DFT results

According to r²SCAN, the (102) facet of ScAsTe [Pnma] (remark: may be polar) has a surface energy of 0.6 J/m2.

According to r²SCAN+rVV10, Zn2SiTe4 [I-4] has a binding energy of a hydrogen-like donor of 51.3 meV, an orbital radius of a hydrogen-like donor of 12.5 Å and a static permittivity that screens a point charge of 11.2.

At the HSE06 level, CaIn2Se4 [Cccm] shows a calculated least direct gap of 2.64 eV and a calculated band gap with spin-orbit coupling of 2.43 eV.

According to r²SCAN, layered lithium trititanate has a depth of the self-trapped electron's level of 1.20 eV and an electron self-trapping energy of 0.43 eV.

According to r²SCAN, the (103) facet of V5SiC2 [Immm] has a surface energy of 2.5 J/m2.

At the r²SCAN level, the (11-20) facet of Ba4Ta2O9 [P321] shows a surface energy of 0.8 J/m2.

At the r²SCAN level, Ca2Zn5Si [Cmcm] shows a shear modulus of 30 GPa and a Young's modulus of 78 GPa.

According to r²SCAN, interstitial Al in Ni4B3 [Pnma] (remark: with one B atom pushed out of its site) has a voltage for one added Al atom of -0.67 V and a volume that one added Al atom takes up of 17.4 Å³.

At the r²SCAN level, hexagonal Sc3In [P63/mmc] shows a shear modulus of 43 GPa and a Young's modulus of 107 GPa.

At the r²SCAN level, the (110) facet of Y4ZrRh5 [P4/mmm] shows an adsorption energy of H2O by r2SCAN of -0.96 eV, an adsorption energy of NH3 by r2SCAN of -1.04 eV and an adsorption energy of H2O less that of NH3 by r2SCAN of 0.081 eV.

According to LDA, Hf5O2N5 [C2/m] has a volume of 11 Å³/atom.

At the r²SCAN level, Hf3P2 [Pnma] shows a density of 11.08 g/cm³, an energy above competing phases of -26 meV/atom, a cohesive energy of 6.43 eV/atom and a states at Fermi level of 0.41 per eV per atom. In the lab, it shows a density of 11.1 g/cm³ (X-ray).

At the r²SCAN level, Sm3Ir4Si4 [Immm] shows a density of 10.82 g/cm³, an energy above competing phases of 3 meV/atom and a states at Fermi level of 0.51 per eV per atom.

According to r²SCAN, Ta10Al6B [P-31m] has a volume of 16 Å³/atom.

At the r²SCAN level, NdAu2Ge2 [I4/mmm] shows a density of 11.14 g/cm³, an energy above competing phases of 10 meV/atom and a states at Fermi level of 0.25 per eV per atom.

According to G0W0@r²SCAN (with r²SCAN's spin-orbit coupling added), bismuth sodium titanate [R3] has a calculated least direct gap by G0W0 with spin-orbit coupling of 4.09 eV and a calculated excess of the least direct gap over the band gap by G0W0 with spin-orbit coupling of 0.07 eV.

According to r²SCAN, Ca2Au15Sn2 [R-3m] has a bulk modulus of 112 GPa.

At the r²SCAN level, ErPdPb [P-62m] shows a bulk modulus of 96 GPa.

According to r²SCAN, BaPbP [P4/nmm] has a bulk modulus of 37 GPa.

According to r²SCAN, Ta2FeAl3 [Pbcm] has a largest atomic moment of 2.10 μB, a magnetisation of 0.00 T, a size of the spin polarisation at Fermi level of 0.00 % and a lead of parallel spins over the best other order of -51.7 meV per magnetic atom.

At the r²SCAN level, Zr2Ni3As3 [Pnma] shows an elongation of the equilibrium shape of 1.02, a flatness of the equilibrium shape of 1.14, a share of the equilibrium shape on its main form of face of 21.8 %, a mean surface energy of the equilibrium shape of 1.36 J/m², a formation energy of a 5 nm particle of -0.695 eV per atom and a sphericity of the equilibrium shape of 0.94.

According to r²SCAN+rVV10, CaZr3N4 [I4/mmm] has a shear modulus of 167 GPa and a Young's modulus of 404 GPa.

According to the study of adsorption in HSE06+D4 (starting from r²SCAN's structures), the (31-1) facet of Hf5Sn2 [C2/m] has an adsorption energy of H by HSE06+D4 of -1.456 eV.

According to r²SCAN+rVV10, Y5CuPb3 [P63/mcm] has a volume of 27 Å³/atom.

According to a hybrid's calculation of manganese's light (HSE06 ΔSCF on r²SCAN+U's structure, scaled to measurement), magnesium triflate [R-3] has an energy of Mn²⁺'s emission of 2.012 eV.

At the HSE06 level, Ba5CdTa36O96 [C2] shows a calculated band gap with spin-orbit coupling of 3.80 eV.

At the r²SCAN+D4 level, SbTe2Se6 [C2/m] shows a volume of 28 Å³/atom.

At the r²SCAN level, NpNbO4 [C2/c] shows a largest atomic moment of 3.38 μB, a magnetisation of 0.00 T and a lead of parallel spins over the best other order of -5 meV per magnetic atom.

According to r²SCAN, without spin-orbit coupling, over all directions, Mg3Nb6O11 [P-3m1] has an electron effective mass of 1.40 m_e.

According to r²SCAN+rVV10, Sc2NiAs [Amm2] has a shear modulus of 67 GPa and a Young's modulus of 168 GPa.

According to optB86b-vdW, mercury(II) thiocyanate [C2/m] has an exfoliation energy of 16.5 meV/Å².

At the revTPSS level, IrZn15 [P-6m2] shows a formation energy of -0.1 eV/atom.